Cu2CrS4 (I-42m), sheet, 2 layers by HSE06 hybrid DFT → calculated smallest direct gap 1.569 eV
InGeS3 (C2/m), 2D sheet, 1 layer by HSE06+D3(BJ) → calculated smallest direct gap 2.020 eV
Tl2GeF6 (P-3m1), (11-20) surface, 8.7 Å film by DFT (PBEsol) → calculated smallest direct gap 4.755 eV
TlNbOBr4 (C2), sheet, 1 layer by HSEsol → calculated smallest direct gap 2.336 eV, hole mass (harmonic mean over directions) 0.561 m_e
Sb2SSeTe (Cm), 2D sheet, 2 layers by SCAN+rVV10 → calculated smallest direct gap 0.422 eV
CaZnAs (C2/m), (110) surface, 11.6 Å film by DFT (PBEsol) (remark: doubtful: the gap is so narrow that the bands may be crossed or inverted) → calculated smallest direct gap 0.252 eV
Fr4RbBr5 (Immm), (010) surface, 7.3 Å film by HSE06 hybrid DFT → calculated smallest direct gap 5.032 eV
zinc-blende BePo (F-43m) by HISS+SOC → calculated smallest direct gap 2.054 eV
PtGaS (P21) by HISS → calculated smallest direct gap 0.895 eV
monoclinic Cu2SiS3, (010) surface, 11.0 Å film by HSEsol → calculated smallest direct gap 2.072 eV; vs measured: bulk Cu2SiS3 (Cc): band gap = 2.56 eV (powder)
Pb4GeSe5 (I4) by HSE06 hybrid DFT → calculated smallest direct gap 0.991 eV; vs measured: Pb4GeSe5 (alloy, Fm-3m): band gap = 0.35 eV (300 K)
RbMgSb (P4/nmm), (100) surface, 7.3 Å film by WC → calculated smallest direct gap 0.642 eV
CuAlSTe (Cc), (010) surface, 11.9 Å film by HSE06 hybrid DFT → calculated smallest direct gap 2.400 eV
Na2H6PtO6 (P-3) by HISS+SOC → calculated smallest direct gap 5.590 eV
scheelite LuNbO4 (I41/a) by HSE06 hybrid DFT → calculated smallest direct gap 5.576 eV
BaCu2Sb2Se6 (P-1), (010) surface, 6.8 Å film by HISS → calculated smallest direct gap 1.603 eV
K2CdSbH (P21/m), (100) surface, 7.1 Å film by r2SCAN meta-GGA → calculated smallest direct gap 1.103 eV
LiLuTe2 (P-3m1), (11-20) surface, 6.3 Å film by r2SCAN meta-GGA → calculated smallest direct gap 1.680 eV
ZnO (R3m), (11-20) surface, 9.7 Å film by HSE06 hybrid DFT → calculated smallest direct gap 2.831 eV; vs measured: bulk ZnO (P63mc): band gap = 3.37 eV (powder, 10 K, photoluminescence)
Sr2MgSb2 (Cmc21), (010) surface, 8.8 Å film by r²SCAN+rVV10 → calculated smallest direct gap 1.148 eV
GaAlSe3 (Cmc21) by evGW0@r²SCAN → calculated smallest direct gap 3.222 eV
TeS2 (C2), 2D sheet, 2 layers by HSE06+D3 → calculated smallest direct gap 2.884 eV
Cd2STe (R3m), (11-20) surface, 8.7 Å film by DFT (PBEsol) → calculated smallest direct gap 1.428 eV
InSe3 (P1), sheet, 1 layer by r²SCAN+D3(BJ) → calculated smallest direct gap 1.226 eV
CaCO3 (P-1), (001) surface, 6.2 Å film by HSE06 hybrid DFT → calculated smallest direct gap 6.182 eV
YNbO4 (P2/c), (010) surface, 16.2 Å film by HSEsol → calculated smallest direct gap 4.820 eV; vs measured: bulk YNbO4 (monoclinic fergusonite, C2/c): band gap = 4.55 eV (powder, UV-vis diffuse reflectance)
Cd5SSe4 (I-4m2), (100) surface, 4.3 Å film by r²SCAN+rVV10 → calculated smallest direct gap 2.234 eV
Ra2SrPo3 (P-3m1), (10-10) surface, 13.1 Å film by TM (remark: doubtful: the cell's symmetry or starting geometry may have kept it from a lower structure) → calculated smallest direct gap 0.653 eV
Sn2STe (Pmc21) by HISS → calculated smallest direct gap 1.063 eV
Sr4PbS5 (I4/mmm) by r²SCAN+rVV10 → calculated smallest direct gap 1.689 eV
CsRbPtC2 (P3m1), (11-20) surface, 8.2 Å film by HSE06 hybrid DFT → calculated smallest direct gap 1.425 eV
Cd4Se3Te (R3m), (11-20) surface, 4.4 Å film by r2SCAN meta-GGA → calculated smallest direct gap 2.294 eV